GGA-PBE predicts that Cd<sub>3</sub>O<sub>8</sub>Sc<sub>2</sub>Si (Cm) has an atomic volume of 13 Å³/atom.

GGA-PBE gives F<sub>3</sub>MgN<sub>3</sub>Pt<sub>3</sub> (Pm) an atomic volume of 14 Å³/atom.

GGA-PBE predicts that CGe<sub>3</sub>Si<sub>6</sub>Sn<sub>2</sub> (Cm) ((001) in-plane biaxial strain of -0.75%) has an atomic volume of 21 Å³/atom.

PBE+D3(BJ) gives ClCuPSb (P3m1) ((0001) in-plane biaxial strain of -2.25%) an atomic volume of 20 Å³/atom.

r²SCAN gives tantalum vanadium nitride (TaVN<sub>2</sub>) (P-6) (ε_[1-100] = -0.75%, uniaxial) an atomic volume of 10 Å³/atom.

GGA-PBEsol gives As3N5 (Imm2) (-2.4% biaxial strain in the (100) plane) an atomic volume of 11 Å³/atom.

optB88-vdW predicts that MnZn intermetallic (Pm-3m) has an atomic volume of 13 Å³/atom. As measured, it has a volume of 14.47 Å³/atom (diffraction).

GGA-PBEsol predicts that calcium aluminum tantalum oxide (Ca<sub>2</sub>AlTaO<sub>6</sub>) (P4/mmm) has an atomic volume of 12 Å³/atom.